Calculated properties

Measurements on unstrained CaAl2O4 (P21/c) find a volume of 12.76 Å³/atom (diffraction). At the DFT (PBEsol) level, CaAl2O4 (monocalcium aluminate) (P21/m, no. 11) (under biaxial strain of -0.8% in the (001) plane) shows an atomic volume of 10.2 Å³ per atom.
According to r2SCAN meta-GGA, Zn2AuMgSe4 (I-42m, no. 121) (under biaxial strain of +2.4% in the (001) plane) (remark: without LO-TO splitting) has a highest optical phonon frequency at Γ of 279 cm-1.
When ZnS (sphalerite, F-43m) is measured, the formation enthalpy is -202.9 kJ/mol (298 K). At the rev-vdW-DF2 level, ZnS (P6222) shows an E_form of -0.77 eV atom⁻¹.
At the HISS level, Ge5SSe2Te2 (R3m) (remark: doubtful: it relaxed to a cell whose proportions differ from the given one's by over 8%) shows an electron effective mass m* of 0.22 m_0.